DFT results

BaAg2TiF8 [P2/m, no. 10] was studied in TASK, where its calculated energy band gap equals 2.41 eV.

Within r2SCAN+D3(BJ)-ATM, Sr2MgTeO6 [C2/m, no. 12] is found to have a formation energy from the elements of -2.61 eV per atom.

When unstrained SiC (cubic, F-43m) is measured, the smallest direct gap is 6.0 eV (300 K). silicon carbide [P3m1, no. 156] (+1.5% biaxial strain in the (11-20) plane) was studied in HSEsol, where its calculated smallest direct gap equals 3.707 eV, its strain energy per atom equals 8.368 meV atom⁻¹ and its mean in-plane stress σ_∥ (positive = tensile) equals 8.595 GPa.

Within r²SCAN, Cu2Al [I4/mmm, no. 139] is found to have a mean atomic volume of 12.3 Å³/atom.

Sr3PtO4 [I4/mmm] was studied in HSE, where its average nearest-neighbour interatomic distance equals 2.239 Å, its unit-cell parameter a equals 6.139 Å, its lattice constant c equals 6.698 Å and its Sr-site bond distance averaged over the first neighbor shell equals 2.660 Å.

Within r²SCAN, Mo2RuIr5Al4 [I4/mmm] (+1.6% uniaxial strain along [100]) is found to have a lattice constant c of 19.75 Å, a mass density of 13.56 g/cc, an average nearest-neighbour interatomic distance of 2.583 Å, a minimum first-shell coordination distance d_min of Al of 2.532 Å, a maximum distance from Al to its first-shell neighbors of 3.018 Å and a mean transverse normal strain of -0.424 %.

In the lab, NaLiSO4 (P31c) shows a volume of 11.83 Å³/atom (296 K, diffraction). NaLiSO4 [I-4] was studied in r²SCAN, where its mean atomic volume equals 13.5 Å³/atom.

MgCuZn [Imma] was studied in GGA-PBEsol, where its electron-phonon resistivity at 300 K equals 5.1 micro-ohm cm.